Calculated properties

formula, space group, theory, mean atomic volume [Å³ per atom], measured
Mo13O33, P1, r²SCAN+U, 13.4, -
CoZr5, Cmcm, r²SCAN, 21.0, -
NaCl-type thorium monophosphide, -, r²SCAN, 25.3, volume = 24.69 Å³/atom (diffraction)
CdZn2Te3, Cc, r²SCAN+rVV10, 30.1, -
Al3AuSc4, P4/mmm, r²SCAN, 19.3, -
Th2Zn17-type Al2Fe15Sm2, R-3m, r²SCAN, 14.2, -
FeLaSi, P4/nmm, r²SCAN, 20.7, -
La3SbI3, I4132, r²SCAN+rVV10, 38.0, volume = 37.27 Å³/atom (diffraction)